Calculated properties

A Br-for-Se substitution in α-GeSe (1/16 substitution) was studied in HSE, where its calculated widest gap near the Fermi level equals 1.066 eV and its calculated gap between filled and empty levels equals 0.000 eV. As measured, undoped GeSe (Pnma) has a band gap of 1.0 eV (single crystal, optical absorption).
Within HSE06+D3(BJ), N substituting for O (3-fold site) in orthorhombic CuGeO3 (Pmma) (1 in 18) (remark: not the ground state) is found to have a calculated widest gap near the Fermi level of 2.122 eV, a calculated gap between filled and empty levels of 2.122 eV, a net spin moment of the cell of 7 μB and a largest spin moment on one atom of 0.778 μB. As measured, undoped CuGeO3 (orthorhombic chain germanate, Pmma) has a band gap of 3.5 eV (optical absorption).
CaSrNI (R3m, No. 160) was studied in HSE, where its calculated widest gap near the Fermi level equals 3.106 eV and its calculated gap between filled and empty levels equals 3.106 eV.
Within GW (G0W0 from r²SCAN), ZnSiO3 (R3m) is found to have a calculated widest gap near the Fermi level of 4.407 eV and a calculated gap between filled and empty levels of 4.407 eV.
A Ge-for-N substitution in Lu₂C₃N₆ (R32, No. 155) (1/18 substitution) was studied in r²SCAN, where its calculated widest gap near the Fermi level equals 1.419 eV and its calculated gap between filled and empty levels equals 0.438 eV.
CdGe2O5 (P-1) was studied in HSE, where its calculated widest gap near the Fermi level equals 3.609 eV and its calculated gap between filled and empty levels equals 3.609 eV.
Zr₃N₄ (R3̄m, No. 166) was studied in HSE, where its calculated widest gap near the Fermi level equals 1.935 eV and its calculated gap between filled and empty levels equals 1.935 eV. Experimentally, Zr3N4 (phase not stated) has a band gap of 2.2 eV (approximate value).
Zn₄SSe₃ (Amm2, No. 38) was studied in r²SCAN, where its calculated widest gap near the Fermi level equals 1.938 eV and its calculated gap between filled and empty levels equals 1.938 eV.
Within r²SCAN+D3(BJ), V₂SrO₆ (C2/m, No. 12) is found to have a calculated widest gap near the Fermi level of 2.834 eV and a calculated gap between filled and empty levels of 2.834 eV.
Within HSE, a neutral Te vacancy (site 1 of 2) in Zn₄SeTe₃ (Pmm2, No. 25) (supercell of 32 atoms) is found to have a calculated widest gap near the Fermi level of 2.123 eV and a calculated gap between filled and empty levels of 2.123 eV.
LiAg3I4 (I-42m) was studied in GFN1-xTB (tight binding), where its calculated widest gap near the Fermi level equals 2.916 eV and its calculated gap between filled and empty levels equals 2.916 eV.
P substituting for Mg in rock-salt MgSe (Fm-3m) (1 in 16) was studied in evGW@r²SCAN (remark: doubtful), where its calculated widest gap near the Fermi level equals 1.490 eV. As measured, undoped MgSe (zinc blende, F-43m) has a band gap of 4.05 eV (300 K).
Within GW (G0W0 from r²SCAN), a Zn-for-Cd substitution (next to 3 O) in Cd₃O₂S (Cc, No. 9) (1/18 substitution) (remark: doubtful: the k-mesh, or the interpolation on it, may be too coarse) is found to have a calculated widest gap near the Fermi level of 0.378 eV and a calculated gap between filled and empty levels of 0.378 eV.
A P-for-Sb substitution in Sr₃BSbO₃ (P6₃/mmc, No. 194) (1/6 substitution) was studied in HSE, where its calculated widest gap near the Fermi level equals 2.933 eV and its calculated gap between filled and empty levels equals 2.933 eV.
A Pd-for-Cu substitution in Cu₂CaSiS₄ (I4̄2m, No. 121) (1/8 substitution) was studied in HSE (remark: doubtful), where its calculated widest gap near the Fermi level equals 1.386 eV.
Within GGA-PBEsol, a neutral Cl vacancy in InScRb₂Cl₆ (R3̄, No. 148) (supercell of 30 atoms) is found to have a calculated widest gap near the Fermi level of 2.212 eV and a calculated gap between filled and empty levels of 0.405 eV.
Within mBJ, PbWO₄ (P2₁3, No. 198) is found to have a calculated widest gap near the Fermi level of 5.167 eV and a calculated gap between filled and empty levels of 5.167 eV. In the lab, PbWO4 (I41/a) shows an optical gap of 3.8 eV (Urbach fit of room-temperature absorption edge).
Within HSEsol, AgNCO (Cmcm, No. 63) is found to have a calculated widest gap near the Fermi level of 3.112 eV and a calculated gap between filled and empty levels of 3.112 eV. Measurements on it find an optical gap of 4.0 eV (optical).
Within PBEsol0, a B-for-Ge substitution in CaGeTe₂ (Pm, No. 6) (1/8 substitution) (remark: doubtful) is found to have a calculated widest gap near the Fermi level of 0.936 eV.
chalcopyrite ZnSnP2 (I-42d) was studied in HSE, where its calculated widest gap near the Fermi level equals 1.703 eV and its calculated gap between filled and empty levels equals 1.703 eV. Measurements on it find a band gap of 1.66 eV (chalcopyrite, at Γ).
Within r²SCAN0, a neutral Mn-on-Ti antisite in Ba3Ti2MnO9 (P-3m1) (45-atom cell) (remark: doubtful: the cells may differ in a second way, such as a distortion that only some of them made, so their differences needn't come from the stated change) is found to have a calculated widest gap near the Fermi level of 3.311 eV and a calculated gap between filled and empty levels of 3.311 eV.
Within HSE, an Al-for-Zn substitution (site 4 of 4) in Zn₄Cd₂SSe₅ (Cm, No. 8) (1/12 substitution) is found to have a calculated widest gap near the Fermi level of 1.892 eV and a calculated gap between filled and empty levels of 0.000 eV.
Within HSE, P substituting for Sn in Cd2SnO4 (Pbam) (1 in 4) is found to have a calculated widest gap near the Fermi level of 1.606 eV and a calculated gap between filled and empty levels of 0.000 eV.
Ag substituting for Mg (4-fold site) in Mg3BN3 (P4/mmm) (1 in 24) was studied in HSE, where its calculated widest gap near the Fermi level equals 0.537 eV, its calculated gap between filled and empty levels equals 0.420 eV, its net spin moment of the cell equals 1 μB and its largest spin moment on one atom equals 0.275 μB.